First-principles data

At the r2SCAN level, Sr3ZnTa2O9 (No. 164) shows a crystal density of 7.13 g cm⁻³, an energy above the lowest-energy combination of other phases of -11 meV atom⁻¹ and a cohesion energy of 6.32 eV per atom. At the r2SCAN level, PbHgO3 (No. 167) shows an E_f of -0.7 eV per atom. According to r2SCAN, for the best-conducting or the mean polarisation, Li2AgGa3 (No. 141) has a lowest plasmon energy for the most conductive or the average polarisation of 12.97 eV. At the r2SCAN level, Zr2Be2SiB (No. 59) shows an E_f of -0.7 eV per atom. At the DD-r2SCANH with spin-orbit coupling level, LiAlTe2 (I-42d) shows a calculated E_gap of 3.4 eV. According to r2SCAN+rVV10, AgSn2F5 (No. 139) has a net magnetization of 0.0 Bohr magnetons per atom. At the r2SCAN+rVV10 level, CsNa2As (No. 225) shows an E_f of -0.4 eV per atom. According to r2SCAN+rVV10, Li3BiTe3 (No. 148) has a mean refractive index change per unit pressure of 24.60 10⁻³ per GPa, a highest photoelastic stress coefficient of 50.19 per TPa, a maximum M_2 (longitudinal acoustic mode) of 45.7 10⁻¹⁵ s³/kg and a maximum Brillouin figure of merit n⁷p²/(ρv) of 1291.9 10⁻⁹ m² s/kg. At the r2SCAN, for the best-conducting or the mean polarisation level, PtGaAl (No. 216) (wavelength: 633, thickness: 10) (remark: above a zero of ε1 at 2.95 eV that is too damped to count) shows a lowest plasmon energy for the most conductive or the average polarisation of 16.60 eV. At the evGW0 from r2SCAN level, half-Heusler TiIrSb (F-43m) shows an evGW0 direct band gap of 2.25 eV. Experimentally, it has a smallest direct gap of 2.4 eV (powder, diffuse reflectance). At the r2SCAN+rVV10 level, RaHfSeS2 (No. 46) shows an E_f of -2.0 eV per atom. According to PBEsol, ScZrTe2 (No. 187) (remark: the magnetic order is undecided) has a largest atomic magnetic moment of 0.18 Bohr magnetons, a saturation magnetization of 0.05 T, an abs(P(E_F)) of 27 % and an energy of the lowest non-ferromagnetic order relative to the ferromagnetic state of 2 meV per magnetic atom. According to r2SCAN linear response, Monte Carlo, chalcopyrite AgFeSe2 (transition: Néel) has an antiferromagnetic ordering temperature T_N from linear-response exchange parameters of 730 K. According to rev-vdW-DF2, Na3PbF6 (No. 146) has an E_f of -2.5 eV per atom. According to PBEsol, LiIrSn2 (No. 225) (wavelength: 633, thickness: 10) has a volume-normalized absorption cross-section of a small spherical particle in water, averaged over λ = 700–1350 nm of 7.9 μm² per μm³ and an avg. imaginary dielectric constant from band-to-band transitions (800–2500 nm) of 16.4. According to r2SCAN, BiSbS3 (No. 11) has a crystal density of 5.43 g cm⁻³, an energy above the lowest-energy combination of other phases of 19 meV atom⁻¹ and a cohesion energy of 3.08 eV per atom. At the HSE06 level, CaSn3GeTe5 (No. 8) shows a calculated smallest direct band-gap energy E_g,dir of 0.83 eV. At the r2SCAN level, Rb2ZnTiO4 (No. 7) shows a net magnetization of 0.0 Bohr magnetons per atom. At the anisotropic Eliashberg theory in PBEsol level, AcReN3 (Pm-3m) shows a critical temperature within the anisotropic Migdal–Eliashberg formalism of 3.5 K. According to r2SCAN, cubic LaOF (No. 216) has a highest zone-centre vibrational wavenumber excluding the longitudinal-optical (LO) shift of 358 cm^-1, a Raman scattering efficiency of the strongest peak in the 120–400 cm⁻¹ range of 220.0 10⁻⁹ per cm and steradian, a total Raman dS/dΩ (non-LO modes, 120–400 cm⁻¹) of 402.0 10⁻⁹ per cm and steradian and an integrated intensity of the strongest Raman peak between 120 and 400 cm⁻¹ relative to the whole spectrum of 55 %. According to r2SCAN+rVV10, ErOBr (P4/nmm) has an E_f of -3.3 eV per atom. According to r2SCAN, HgGe(BO3)2 (No. 148) has a crystal density of 6.46 g cm⁻³, an energy above the lowest-energy combination of other phases of 21 meV atom⁻¹ and a cohesion energy of 5.27 eV per atom. At the r2SCAN level, AlSiCN (No. 156) shows a net magnetization of 0.0 Bohr magnetons per atom. According to rev-vdW-DF2, InSnSeCl (No. 31) has an atomic volume of 28 Å^3/atom. At the r2SCAN level, CuGaO2 (No. 33) shows a calculated E_gap of 0.6 eV. In the lab, CuGaO2 (Pna21) shows a band gap of 1.47 eV (powder, diffuse reflectance absorption edge). At the r2SCAN+rVV10 level, Lu2Te3 (Fddd) shows an atomic volume of 33 Å^3/atom. According to HSE06, stannite Cu2ZnSiTe4 (I-42m) has an E_f of -0.3 eV per atom. At the r2SCAN level, Sr2GeO4 (No. 14) shows an E_f of -2.7 eV per atom. At the PBEsol level, BaRu2Ga2 (No. 70) shows a calculated E_gap of 0.0 eV. According to PBEsol, PaOs3 (Pm-3m) has a net magnetization of 0.0 Bohr magnetons per atom. At the PBEsol level, 1T-PdTe2 shows an atomic volume of 24 Å^3/atom. In experiments on it, the volume is 23.90 Å³/atom (113 K, diffraction). At the r2SCAN level, Co2TeO6 (P-31m) shows an atomic volume of 9 Å^3/atom.